DFT results

Within SevenNet-0 (machine-learned potential), monoclinic NiCoMn2 in P2/m (ε_biax = -2.4% in the (001) plane) is found to have an energy relative to the unstrained cell of 14.07 meV/atom and a mean in-plane stress, positive in tension of -10.05 GPa.
Within PET-MAD-S 1.6 (machine-learned potential), wurtzite GaP in P63mc is found to have an elastic constant C44 of 41.60 GPa, a Poisson's ratio (Hill average) of 0.239, a Vickers hardness (empirical estimate) of 7.613 GPa, a longitudinal speed of sound in a polycrystal of 5.963 km/s, a transverse speed of sound in a polycrystal of 3.493 km/s and an elastic Debye temperature of 423.2 K. In experiments on GaP (F-43m), the Poisson's ratio is 0.244 (isotropic average of measured elastic constants), the Knoop hardness is 8.24 GPa, the longitudinal speed of sound is 6.33 km/s, the transverse speed of sound is 3.75 km/s and the Debye temperature is 446 K (300 K).
Within PW91, an ultrathin sheet of germanium(II) selenide (in-plane strain: -0.8%, biaxial) is found to have an energy relative to the unstrained cell of 1.221 meV/atom and a mean in-plane stress, positive in tension of -0.466 N/m.
Within revPBE+D3(BJ), wurtzite ZnSe in P63mc is found to have a formation energy of -0.63 eV/atom. In experiments on ZnSe (F-43m), the formation enthalpy is -160 kJ/mol (298 K, thermochemical tables).
Within LDA, trigonal ZrHf2S6 in P-3m1 ([11-20]–[1-100] shear strain: +3%) is found to have a hole mass (harmonic mean over directions) of 0.594 m_e.
trigonal ordered MgS0.5Se0.5 in P3m1 (uniaxial strain ε = +2% along [0001]) was studied in PBEsol, where its energy relative to the unstrained cell equals 1.506 meV/atom and its uniaxial stress, positive in tension equals 1.049 GPa.
An ultrathin sheet of Sn3TaSe8 (in-plane strain: +3%, biaxial) was studied in r²SCAN, where its work function equals 5.84 eV.
Within r²SCAN, skutterudite NiSb3 (ε_biax = -1.5% in the (110) plane) is found to have a volume of 23.8 Å³/atom.